DFT results

[DFT-PBE] Ga3As2Sb (space group P3m1), +2% biaxial strain in the (0001) plane: volume = 26.6 Å³/atom
[MACE-MPA-0 (machine-learned potential)] CoZnO2 (space group Cm, no. 8), -1% biaxial strain parallel to (001): volume = 12.3 Å³/atom
[PET-OMAD-S (machine-learned potential)] CoAl7 (space group P2/m, no. 10), +1.5% biaxial strain parallel to (001): volume = 15.0 Å³/atom
[DFT-PBEsol] Na3AgH4O4 (space group Cm), -2.25% uniaxial strain along [010]: volume = 10.3 Å³/atom
[PBE+D3(BJ)] hafnium(IV) sulfide (space group Pa-3, no. 205): volume = 20.3 Å³/atom
[vdW-DF-cx] rock-salt sodium fluoride, uniaxial [110] strain of -2%: volume = 12.9 Å³/atom; vs experiment: unstrained NaF (Fm-3m): volume 12.44 Å³/atom (303 K, diffraction)
[WC] B2 MnPd: volume = 14.4 Å³/atom; vs experiment: volume 15.63 Å³/atom (diffraction)
[PET-MAD-S 1.6 (machine-learned potential)] carbon (space group R-3, no. 148): volume = 5.6 Å³/atom; vs experiment: C (Fd-3m): volume 5.67 Å³/atom (293 K, diffraction)
[DFT-PBEsol] SnSi2 (space group I-4m2, no. 119), +0.8% biaxial strain parallel to (110): volume = 24.6 Å³/atom
[DFT (LDA)] AgIn3 (space group I4/mmm), +1% biaxial strain in the (001) plane: volume = 22.1 Å³/atom
[GFN1-xTB (tight binding)] CuPt-ordered InAlP2 (space group R3m), +0.75% uniaxial strain along [11-20]: volume = 23.9 Å³/atom
[DFT-r2SCAN] ordered Ba0.5Sr0.5TiO3 (space group Pmm2, no. 25), at p = 3 GPa: volume = 12.2 Å³/atom
[DFT-PBE] ordered Ba0.5Sr0.5RuO3 (space group P4/mmm, no. 123): volume = 12.9 Å³/atom
[PET-OMAD-S (machine-learned potential)] GaAl2PAs2 (space group P3m1, no. 156): volume = 22.0 Å³/atom
[DFT-r2SCAN] CaWO3 (space group Pm-3m, no. 221), at p = 4 GPa: volume = 12.1 Å³/atom
[PET-MAD-S 1.6+D3(BJ) (machine-learned potential)] Ca4ZnO5 (space group I4/mmm, no. 139), uniaxial [001] strain of +3%: volume = 13.1 Å³/atom